DFT results

crystal  symmetry  system  measured  method  remark  result
CaAlSiO4F  C2/c  Bi substituting for Si, 1 in 4  -  TPSSh  -  theoretical max. energy gap near E_F 2.699 eV; theoretical energy gap between occupied and unoccupied states 1.207 eV; net spin magnetization integrated over the cell 1 Bohr magnetons; highest spin moment of any atom 0.229 Bohr magnetons
CaCuPtO4  Imma  neutral Pt vacancy, 28-atom cell  -  SOGGA11  doubtful: the moment doesn't fit the electron count, so bands are partly filled on this k-mesh  theoretical max. energy gap near E_F 0.586 eV; theoretical energy gap between occupied and unoccupied states 0.000 eV
PbCO2Cl  #12  -  -  evGW@r²SCAN  -  theoretical max. energy gap near E_F 5.810 eV; theoretical energy gap between occupied and unoccupied states 5.810 eV
ZrPbSc2O6  #31  -  -  r²SCAN  -  theoretical max. energy gap near E_F 3.398 eV; theoretical energy gap between occupied and unoccupied states 3.398 eV
In2YKCl6  #146  thallium-on-indium substitution (Tl_In) (site 2 of 2), on 1 of 6 sublattice sites  -  HSE  -  theoretical max. energy gap near E_F 4.696 eV; theoretical energy gap between occupied and unoccupied states 4.696 eV
tausonite (strontium titanium trioxide)  -  palladium-on-titanium substitution (Pd_Ti), on 1 of 8 sublattice sites  undoped SrTiO3 (perovskite, Pm-3m): band gap 3.25 eV (indirect)  MGGAC  -  theoretical max. energy gap near E_F 1.592 eV; theoretical energy gap between occupied and unoccupied states 1.592 eV
scandium oxide fluoride  #62  phosphorus-on-oxygen substitution (P_O), on 1 of 16 sublattice sites  -  AM05  -  theoretical max. energy gap near E_F 2.316 eV; theoretical energy gap between occupied and unoccupied states 0.332 eV
KCsSeF6  #149  neutral cesium self-interstitial (Cs_i), supercell of 27 atoms  -  GGA-PBEsol  -  theoretical max. energy gap near E_F 3.558 eV; theoretical energy gap between occupied and unoccupied states 0.000 eV
Al2Cu2Se3Te  #5  bromine-on-selenium substitution (Br_Se) (site 2 of 2), on 1 of 12 sublattice sites  -  HSE  -  theoretical max. energy gap near E_F 1.676 eV; theoretical energy gap between occupied and unoccupied states 0.000 eV
strontium tin oxide  #167  lead-on-tin substitution (Pb_Sn), on 1 of 8 sublattice sites  SrSnO3 (Pnma): optical gap 3.88 eV (298 K, direct allowed, undoped sample, UV-visible absorption)  GW (G₀W₀@r²SCAN)  -  theoretical max. energy gap near E_F 3.197 eV; theoretical energy gap between occupied and unoccupied states 3.197 eV
Zn3HgCd2S6  #156  neutral cadmium monovacancy (V_Cd) (site 1 of 2), supercell of 36 atoms  -  HSE  doubtful: the moment doesn't fit the electron count, so bands are partly filled on this k-mesh  theoretical max. energy gap near E_F 1.619 eV; theoretical energy gap between occupied and unoccupied states 0.000 eV; net spin magnetization integrated over the cell 1 Bohr magnetons; highest spin moment of any atom 0.423 Bohr magnetons
silver orthothiophosphate  #31  tantalum-on-silver substitution (Ta_Ag) (site 1 of 2), on 1 of 12 sublattice sites  undoped Ag3PS4 (Pmn21): band gap 2.43 eV (powder, diffuse reflectance)  LDA  -  theoretical max. energy gap near E_F 0.606 eV; theoretical energy gap between occupied and unoccupied states 0.606 eV
Zn4P6N12O  #217  antimony-on-zinc substitution (Sb_Zn), on 1 of 8 sublattice sites  -  HSE  -  theoretical max. energy gap near E_F 2.828 eV; theoretical energy gap between occupied and unoccupied states 0.472 eV; net spin magnetization integrated over the cell 1 Bohr magnetons; highest spin moment of any atom 0.486 Bohr magnetons
Cd4Mg2SeTe5  #25  neutral tellurium monovacancy (V_Te) (site 2 of 5), supercell of 24 atoms  -  DD-r²SCANH  -  theoretical max. energy gap near E_F 2.153 eV; theoretical energy gap between occupied and unoccupied states 2.153 eV
InCuSiSe4  #82  neutral silicon monovacancy (V_Si), supercell of 35 atoms  -  r²SCAN  -  theoretical max. energy gap near E_F 1.073 eV; theoretical energy gap between occupied and unoccupied states 1.073 eV
Sn2Be2PAs3  #5  lead-on-tin substitution (Pb_Sn), x_Pb = 10%  -  HISS  -  theoretical max. energy gap near E_F 1.548 eV; theoretical energy gap between occupied and unoccupied states 1.548 eV